Calculations on a sheet of orthorhombic GeS (space group Pnma) (3 layers) with HSE06@PBE yield a calculated band gap of 2.0 eV. As measured, GeS (Pnma) has a band gap of 1.6 eV (nanostructure, 60 layers, absorption edge).
Calculations on the (010) surface of Nb2O5 (space group Pmmn) (19.3 Å film) with DFT-PBEsol yield a calculated band gap of 1.3 eV. Measurements on bulk Nb2O5 (phase not stated) find a band gap of 3.4 eV (approximate).
Calculations on the (11-20) surface of BaAu2 (space group P6/mmm) (9.6 Å film) with DFT-PBEsol yield a calculated band gap of 0.0 eV.
Calculations on a (100) surface slab of Al3CuLa (about 8 Å thick) with r2SCAN+rVV10 yield a calculated band gap of 0.0 eV.
Calculations on orthorhombic Al2LiNaSe4(110) (space group C222_1, no. 20) (13.2 Å film) with DFT-PBEsol yield a calculated band gap of 2.4 eV.
Calculations on cubic NiLuP(110) (space group F-43m, no. 216) (10.2 Å film) with DFT-HSE06 (remark: doubtful: the run may have ended in a false, metastable or unconverged electronic or spin state) yield a calculated band gap of 0.0 eV.
Calculations on wurtzite InN(10-10) (12.2 Å film) with DFT-HSE06 yield a calculated band gap of 0.9 eV. As measured, bulk InN (wurtzite, P63mc) has a band gap of 0.67 eV (300 K).
With RPBE, we obtain for hexagonal WN(10-10) (space group P6_3mc, no. 186) (7.5 Å film) a calculated band gap of 0.0 eV.
With HSE06@PBE, we obtain for rhombohedral LaOF(0001) (space group R-3m, no. 166) (20.1 Å film) a calculated band gap of 6.0 eV.
With optB88-vdW, we obtain for the (110) surface of FeNiS4 (space group P2/m) (10.8 Å film) (remark: doubtful) a calculated band gap of 0.0 eV.
Calculations on rhombohedral ZnMg3O4(11-20) (space group R-3m, no. 166) (4.5 Å film) with r2SCAN+D4 yield a calculated band gap of 1.1 eV.
With HSE06@PBE, we obtain for tetragonal ZrHfO4(100) (space group I-4m2, no. 119) (6.0 Å film) a calculated band gap of 5.6 eV.
Calculations on orthorhombic LiSi2N3(110) (space group Cmc2_1, no. 36) (13.7 Å film) with HSE06@PBE yield a calculated band gap of 5.1 eV. Experiment gives bulk LiSi2N3 (Cmc21) an optical gap of 6.4 eV (the energy of exciton creation, at an unstated temperature, by diffuse reflectance).
With HSE06@PBE, we obtain for anatase-type SnO2 a calculated band gap of 3.3 eV. In the lab, SnO2 (phase not stated) shows a band gap of 3.5 eV (approximate value, undoped n-type).
Calculations on the (001) surface of lautite (CuAsS) (space group Pnma) (5.5 Å film) with DFT-r2SCAN yield a calculated band gap of 0.0 eV.
Calculations on rhombohedral BiSb(11-20) (space group R3m, no. 160) (11.1 Å film) with DFT-PBEsol (remark: doubtful: the gap is so narrow that the bands may be crossed or inverted) yield a calculated band gap of 0.1 eV.
With DFT-r2SCAN, we obtain for cubic PtMg2Li(110) (space group Fm-3m, no. 225) (9.0 Å film) a calculated band gap of 0.0 eV.
With DFT-PBEsol, we obtain for hexagonal Nb3TaN4(11-20) (space group P-6m2, no. 187) (5.9 Å film) a calculated band gap of 0.0 eV.
With optB88-vdW, we obtain for wurtzite GaAs(10-10) (space group P6_3mc, no. 186) (13.8 Å film) a calculated band gap of 0.7 eV. When GaAs (phase not stated) is measured, the band gap is 1.43 eV (low-temperature grown).
Calculations on tetragonal WSi2 (space group I4/mmm, no. 139) with SCAN yield a calculated band gap of 0.0 eV. In experiments on WSi2 (hexagonal, P6222), the band gap is 0.4 eV (film, from temperature dependence of resistivity, resistivity versus temperature).
Calculations on monoclinic FeCo(010) (space group P2_1/m, no. 11) (4.0 Å film) with DFT-PBE yield a calculated band gap of 0.0 eV. As measured, bulk FeCo (phase not stated) has a band gap of 0 eV (metallic, no gap).
With HSE06+D3(BJ)-ATM, we obtain for CdZn3O4 (space group Amm2) a calculated band gap of 1.9 eV. Experimentally, CdZn3O4 (alloy, P63mc) has a band gap of 2.46 eV (film, near-band-edge luminescence).
With DFT-HSE06, we obtain for tetragonal ZrMgLi2O4(100) (space group I-4m2, no. 119) (10.5 Å film) a calculated band gap of 4.7 eV.
Calculations on the (110) surface of rock-salt PbSe (space group Fm-3m) (17.4 Å film) with HSE06@PBE yield a calculated band gap of 1.0 eV. When bulk PbSe (cubic, Fm-3m) is measured, the band gap is 0.27 eV (300 K).
Calculations on a (110) film of GaP (about 8 Å thick, with N for the outermost P) with DFT-HSE06 yield a calculated band gap of 0.8 eV.
Calculations on the (11-20) surface of TiO (space group P-6m2) (8.4 Å film) with DFT (LDA) yield a calculated band gap of 0.0 eV.
Calculations on beta-CsCl(110) (12.2 Å film) with DFT-HSE06 yield a calculated band gap of 5.4 eV. Measurements on bulk CsCl (Pm-3m) find a band gap of 8.1 eV.
With HSE06@PBE, we obtain for tetragonal GaTlSe2(100) (space group I4/mcm, no. 140) (11.7 Å film) a calculated band gap of 1.0 eV. Experimentally, bulk GaTlSe2 (C2/c) has a band gap of 1.93 eV.
Calculations on half-Heusler IrTiSb with vdW-DF-cx yield a calculated band gap of 0.8 eV. Experiment gives IrTiSb (F-43m) an optical gap of 2.4 eV (diffuse reflectance).
Calculations on rhombohedral GaBAs2(11-20) (space group R3m, no. 160) (7.5 Å film) with HSE06@PBE yield a calculated band gap of 1.3 eV.
With DFT-HSE06, we obtain for ScInAlN3 (space group Imm2) a calculated band gap of 3.1 eV.
Calculations on orthorhombic MoW2(001) (space group Fmmm, no. 69) (20.0 Å film) with DFT-PBEsol yield a calculated band gap of 0.0 eV.